{"formula": "SnScSbTe4", "case": "sheet", "xc": "BLYP", "remark": "doubtful", "electron affinity [eV]": 3.71}
{"formula": "HfSSe", "case": "sheet", "xc": "DFT-r2SCAN", "calculated band gap [eV]": 1.23}
{"formula": "Sn3Pb5Se7Te", "sg": "Pm", "xc": "TASK", "remark": "doubtful", "hole mass (harmonic mean over directions) [m_e]": 0.118}
{"formula": "sodium copper bismuth fluoride (Na2CuBiF6)", "sg": "P4/mmm", "xc": "PET-MAD-S 1.6 (machine-learned potential)", "remark": "without LO-TO splitting", "highest zone-center phonon frequency [cm⁻¹]": 378}
{"formula": "t-LaNbO4", "case": "(001) in-plane biaxial strain of +1%", "xc": "PET-OMAD-S (machine-learned potential)", "volume [Å³ per atom]": 14.3, "measured": "unstrained LaNbO4 (C2/c): volume = 13.95 Å³/atom (diffraction)"}
{"formula": "Cd5S4Se", "sg": "Cm", "xc": "DFT-PBEsol", "formation energy [eV per atom]": -0.60}
{"formula": "ordered HfGa0.5Al0.5", "sg": "Cmmm", "case": "(010) biaxial strain, ε∥ = +2%, ε⊥ = 0", "xc": "DFT-PBE", "density of states within about 0.2 eV of the Fermi level [states/eV per atom]": 0.758, "energy relative to the unstrained cell [meV/atom]": 10.94, "mean in-plane stress, positive in tension [GPa]": 4.671}
{"formula": "α-quartz SiO2", "sg": "P3121", "case": "(0001) in-plane biaxial strain of -2.4%", "xc": "DFT-PBEsol", "remark": "without LO-TO splitting", "highest zone-center phonon frequency [cm⁻¹]": 1135, "measured": "unstrained SiO2 (P3221): highest zone-centre phonon = 1157 cm⁻¹ (1.5 K, infrared reflectivity fit)"}
{"formula": "rubidium tantalum niobium oxide (Rb2TaNbO6)", "sg": "Pm", "xc": "MACE-MPA-0+D3(BJ) (machine-learned potential)", "volume [Å³ per atom]": 13.7}
{"formula": "beta′-TaRu", "case": "uniaxial strain ε = +2.4% along [100]", "xc": "WC", "density of states within about 0.2 eV of the Fermi level [states/eV per atom]": 1.019, "mean Fermi velocity [10⁵ m/s]": 4.681, "energy relative to the unstrained cell [meV/atom]": 5.744, "uniaxial stress, positive in tension [GPa]": 4.849}
{"formula": "HfTi6C7", "sg": "R-3m", "xc": "DFT-PBE", "formation energy [eV per atom]": -0.88}
{"formula": "HfZr2NbO8", "sg": "P-4m2", "case": "+0.75% biaxial strain in the (001) plane", "xc": "DFT-PBE", "energy relative to the unstrained cell [meV/atom]": 1.970, "mean in-plane stress, positive in tension [GPa]": 4.021}